Calculated properties

## CoMo (Pm-3m, cubic), at the lattice parameters of TiCo
DFT-r2SCAN results
electronic density of states near the Fermi level (within about 0.2 eV): 0.785 states/eV per atom
average electron speed at the Fermi level: 5.150 10⁵ m/s
spin polarization near the Fermi level: 15.88 %
elastic stiffness c11: 252.2 GPa
elastic stiffness c12: 244.5 GPa
elastic stiffness c44: 143.3 GPa

## chlorothiazide form I (C7H6ClN3O4S2), under biaxial strain of +1% in the (001) plane
HSE06+D3 results
calculated minimum direct energy gap: 4.632 eV

## zinc-blende tungsten carbide
DFT-PBEsol results
E_form: 0.54 eV per atom
measured: WC (simple hexagonal metal sublattice, P-6m2): formation enthalpy = -41 kJ/mol, or -0.21 eV/atom (298 K)

## TaCd2N3 (C2/m, monoclinic), +0.8% strain applied along the [100] axis
DFT-HSE06 results
unit cell dimension a: 5.667 Å
b: 9.732 Å
c-axis length: 5.807 Å
mass per unit volume: 9.878 g cm⁻³
mean nearest-neighbor separation: 2.174 Å
minimum first-shell distance around N: 2.071 Å

## Hf4C2AsS (P-6m2, hexagonal), -0.5% strain applied along the [0001] axis
DFT-r2SCAN results
unit cell dimension a: 3.406 Å
c-axis length: 12.12 Å
mass per unit volume: 11.52 g cm⁻³
mean nearest-neighbor separation: 2.398 Å
minimum first-shell distance around C: 2.293 Å
first-shell C bond distance (max.): 2.319 Å

## germanium dioxide (GeO2) (Ama2, orthorhombic)
DD-RSH-CAM results
calculated energy gap: 8.44 eV
measured: GeO2 (rutile, P42/mnm): band gap = 4.68 eV

## antiperovskite InLa3N, under biaxial strain of +3% in the (001) plane
SCAN results
electronic density of states near the Fermi level (within about 0.2 eV): 0.453 states/eV per atom
strain-induced change in total energy: 20.00 meV/atom
average in-plane stress (tensile positive): 3.884 GPa

## NbSrNO2 (P4/mmm, tetragonal)
revPBE0 results
calculated energy gap: 1.77 eV
measured: NbSrNO2 (alloy, I4/mcm): band gap = 1.9 eV (optical absorption edge)

## ZrCu2Tl2Se4 (C2/m, monoclinic)
DFT-HSE06 results
calculated minimum direct energy gap: 0.826 eV

## Nb2TaS3Se3 (Cm, monoclinic)
r²SCAN+D3(BJ) results
electronic density of states near the Fermi level (within about 0.2 eV): 0.753 states/eV per atom

## aluminum monosulfide (AlS) (P63/mmc, hexagonal)
AK13 results
calculated energy gap: 2.52 eV

## Ag2InAsSe4 (I-4)
mTASK results
electron effective mass: 0.50 m_0

## C10H18Br2N4S2Sn (P-1), +2.4% uniaxial strain along [010], other dimensions held
PET-MAD-S 1.6+D3(BJ) (machine-learned potential) results
longitudinal stress in uniaxial tension (+) or compression (−): 0.421 GPa

## Fe5Cr3 (Cmmm, orthorhombic)
DFT (LDA) results
net magnetization: 0.14 Bohr magnetons per atom

## AgPd2CoMg4 (R-3m, rhombohedral)
DFT-PBEsol results
remark: not the ground state
R(589 nm): 70.50 %
RI at 589 nm: 1.609
absorption index k at 589 nm: 3.874
RI at 193 nm: 1.024
absorption index k at 193 nm: 1.345

## SnSr2Ba2S5 (P1, triclinic), P1 ordering, 50% unlike pairs
DFT (LDA) results
remark: doubtful: it includes the strain energy of another functional's geometry
ΔE vs. Cm order: -6.606 meV/atom